Calculated properties

With LDA, we obtain for monoclinic gallium orthoniobate (0 0 1) (space group P2/c, No. 13) (12.4 Å slab) (remark: doubtful: it includes the strain energy of another functional's geometry) a specific surface energy of 1.60 J/m^2. Calculations on N substituting for C (site 2 of 5) in SnSi4C5 (space group Cm) (1 in 15) with r2SCAN yield a ΔE_sub of -0.11 eV. With MS-B86bl, we obtain for tetragonal FeTa5 (1 0 1) (space group P4/mmm, No. 123) (12.1 Å slab) (remark: doubtful: it includes the strain energy of another functional's geometry) a specific surface energy of 2.82 J/m^2. With HSE06, we obtain for hexagonal Na3Ba3As2Bi (10-10) (space group P-62m, No. 189) (21.2 Å slab) an ionisation energy of 2.33 eV. Calculations on rhombohedral CuSr2Ba (space group R3m, No. 160) with HSEsol yield an electronic density of states near the Fermi level (within about 0.4 eV) of 0.869 states/eV per atom. With HSE03, we obtain for rhombohedral SnSrH6 (space group R-3, No. 148) a threshold energy for strong absorption (10 per micrometer) of 3.673 eV, an optical reflectance for 589 nm light of 15.60 %, a real part of the complex refractive index at 589 nm of 2.306, a k (589 nm) of 0.000, a real part of the complex refractive index at 193 nm of 2.560 and a k (193 nm) of 1.683. With MACE-MPA-0 (machine-learned potential), we obtain for a neutral vacant iridium site in tetragonal Ga2NiIr4Mg (space group P4/mmm, No. 123) (32-atom host supercell, chemical potentials taken from the elemental phases) a formation energy of 0.69 eV. In the lab, SrHfO3 (Pnma) shows a band gap of 6.1 eV (film, spectroscopic ellipsometry). With HSE06, we obtain for Ba substituting for Sr in SrHfO3 (space group Pnma) (1 in 8) a calculated largest energy gap near the Fermi level of 5.735 eV and a calculated occupied-unoccupied gap of 5.735 eV. With r2SCAN, we obtain for ErRuAuSn (space group I-4m2) a volume of 19.1 A^3/atom. Calculations on rhombohedral BiKSSe (space group R3m, No. 160) with HSE06 yield an a-axis lattice constant of 4.196 Å and a unit-cell parameter c of 22.73 Å. With HISS, we obtain for monoclinic Bi2AgSe3Cl (0 1 0) (space group P2_1/m, No. 11) (6.1 Å slab) a calculated energy gap of 2.10 eV. With HSE12s, we obtain for palladium replacing copper in cubic Cu4HfMg (space group F-43m, No. 216) (site fraction 1/16) an electronic density of states near the Fermi level (within about 0.4 eV) of 0.364 states/eV per atom. Calculations on a neutral interstitial hydrogen atom in tetragonal MnRbP (space group P4/nmm, No. 129) (24-atom host supercell, chemical potentials taken from the elemental phases) with LDA (remark: doubtful: it includes the strain energy of another functional's geometry) yield a formation energy of 0.13 eV. With PET-OMat-S (machine-learned potential), we obtain for monoclinic VZn2O4 (1 0 0) (space group C2/m, No. 12) (15.2 Å slab) a specific surface energy of 0.46 J/m^2. With r2SCAN, we obtain for tetragonal Ga4CoRh3 (1 1 0) (space group P4/mmm, No. 123) (4.2 Å slab) an electronic density of states near the Fermi level (within about 0.2 eV) of 0.540 states/eV per atom, a spin polarization near the Fermi level of -4.01 % and a maximum spin magnetic moment on a single atom of 1.670 μB. Calculations on a neutral silver self-interstitial in tetragonal BiAgPd6 (space group P4/mmm, No. 123) (32-atom host supercell, chemical potentials taken from the elemental phases) with HSE06 (remark: doubtful: it includes the strain energy of another functional's geometry) yield a formation energy of 4.02 eV.